When tetragonal TiIn in P4/mmm, no. 123 is calculated with r2SCAN, the cell volume per atom is 19.4 Å³/atom.
When trigonal Ti2Re in P-3m1, no. 164 is calculated with r2SCAN, the spectral bandwidth of optical hyperbolicity is 0.00 eV, the metric chroma (C*) is 3, the CIE L* is 78.3, the a* (redness/greenness) is -1, the b* color value (+ yellow, − blue) is 3 and the lowest plasma energy ħω_p over all polarisations is 3.57 eV.
When monoclinic ScGaO3 in C2/m, no. 12 is calculated with an independent-particle absorption spectrum (r2SCAN, shifted to HSE06's gap), the computed optical absorption edge minus bandgap is 0.06 eV, the birefringence at a wavelength of 589 nm is 0.069 and the n(589 nm) is 1.92.
We ran r2SCANh, of the electrons alone, at long wavelengths on trigonal Ba8Ti3Nb4O24 in P-3m1, no. 164 and found that its double refraction is 0.098 and its optical refractive index is 2.201.
When Pt5Ag7 in Pm is calculated with r2SCAN, from the optical spectrum, the plasma frequency ωp of the free electrons is 5.14 eV.
We ran r2SCAN on the (101) surface of MnPd4Au3 in I4/mmm and found that its surface energy σ is 1.26 J/m².
Measurements on CaO (Fm-3m) find a smallest direct gap of 7.08 eV (assigned to Γ though others put the least direct gap at X, at an unstated temperature). When CaO is calculated with HSE06, the computed smallest valence-to-conduction band separation at the same k-point is 5.73 eV.
When tetragonal Si2BP in I-42d, no. 122 is calculated with r2SCAN+rVV10, the G-modulus is 106 GPa and the Young's modulus (Y) is 248 GPa.
We ran r2SCAN on elpasolite Rb2KGaF6 in Fm-3m, no. 225 and found that its magnetic moment is 0.00 μB per atom.
We ran Boltzmann equation in r2SCAN, with Si's mass set to 72.6 on Be2Si2As3P in C2 (temperature: 300, mass of: Si, mass: 72.6) and found that its coherence fraction κC/(κP + κC) at 300 K from r2SCAN BTE calculations with one element's mass modified is 0.06 %, its four-phonon contribution to the total scattering rate of heat-carrying phonons at 300 K with one element's mass modified (BTE, r2SCAN) is 5.6 %, its phonon mean free path at 50% cumulative lattice thermal conductivity at 300 K (BTE, r2SCAN, one element's mass changed) is 347.4 nm, its r2SCAN phonon thermal conductivity in the a direction at 300 K from Boltzmann transport theory with one element's mass artificially altered is 54.22 W/m-K, its phonon thermal conductivity along the b axis at T = 300 K from r²SCAN Boltzmann transport calculations with the mass of one atomic species modified is 53.48 W/m-K and its κph ∥ c (300 K, phonon BTE, DFT-r2SCAN, modified mass for one element) is 53.33 W/m-K.
When rhombohedral Lu4S3 in R-3m, no. 166 is calculated with r2SCAN, the bulk resistivity at room temperature is 65.8 micro-ohm cm.
We ran r2SCAN on theta-Fe3C(001) surface and found that its surface energy σ is 2.18 J/m².
Experiment gives AlP (F-43m) a formation enthalpy of -166.6 kJ/mol (sphalerite). We ran r2SCAN on zinc-blende AlP in F-43m and found that its formation enthalpy is -0.75 eV/atom.
When rhombohedral Ca3ZnO4 in R-3c, no. 167 is calculated with TASK, the computed direct–fundamental bandgap difference (TASK) is 0.00 eV.
When chalcopyrite CuAlSe2 in I-42d (temperature: 300, mass of: Se, mass: 127.6) is calculated with Boltzmann equation in r2SCAN, with Se's mass set to 127.6, the coherence fraction κC/(κP + κC) at 300 K from r2SCAN BTE calculations with one element's mass modified is 1.45 %, the four-phonon contribution to the total scattering rate of heat-carrying phonons at 300 K with one element's mass modified (BTE, r2SCAN) is 18.8 %, the phonon mean free path at 50% cumulative lattice thermal conductivity at 300 K (BTE, r2SCAN, one element's mass changed) is 142.8 nm, the r2SCAN phonon thermal conductivity in the a direction at 300 K from Boltzmann transport theory with one element's mass artificially altered is 7.28 W/m-K, the phonon thermal conductivity along the b axis at T = 300 K from r²SCAN Boltzmann transport calculations with the mass of one atomic species modified is 7.28 W/m-K and the κph ∥ c (300 K, phonon BTE, DFT-r2SCAN, modified mass for one element) is 7.67 W/m-K.
When LaAuSn in P63mc is calculated with r2SCAN+rVV10, the cell volume per atom is 25.9 Å³/atom.
When rhombohedral ordered Hg0.8Zn0.2Se in R3m, no. 160 is calculated with r2SCAN, the cell volume per atom is 28.1 Å³/atom.
When orthorhombic Rb2Zn5As4(110) surface in Cmcm, no. 63 is calculated with r2SCAN, the surface energy σ is 0.47 J/m².
We ran PBEsol on monoclinic Sc2Ti2O7 in C2/m, no. 12 and found that its G-modulus is 49 GPa and its Young's modulus (Y) is 131 GPa.
When triclinic MgCd2(PO4)2 in P-1, no. 2 is calculated with r2SCAN+U, the formation enthalpy is -2.38 eV/atom.
When stannite-type CuZn2GaS4 is calculated with r2SCAN, quasi-harmonic to first order, the direction-averaged linear expansion coefficient αL(300 K) computed with the r2SCAN functional is 8.3 ×10⁻⁶ K⁻¹, the mean linear CTE (300–1000 K, r2SCAN) is 9.2 ×10⁻⁶ K⁻¹, the r2SCAN-calculated mean Grüneisen constant at 300 K is 1.03 and the thermal pressure coefficient αK_T at 300 K calculated with r²SCAN is 2.00 MPa/K.
When tetragonal AgAlCl4(123) surface in I-4, no. 82 is calculated with r2SCAN+rVV10, the surface energy σ is 0.21 J/m².
We ran PBEsol on cubic Zr3HgO in Pm-3m, no. 221 and found that its formation enthalpy is -1.25 eV/atom.
When tetragonal ZnMnSnO4 in P4_122, no. 91 is calculated with HSE06, the computed band gap Eg is 1.84 eV.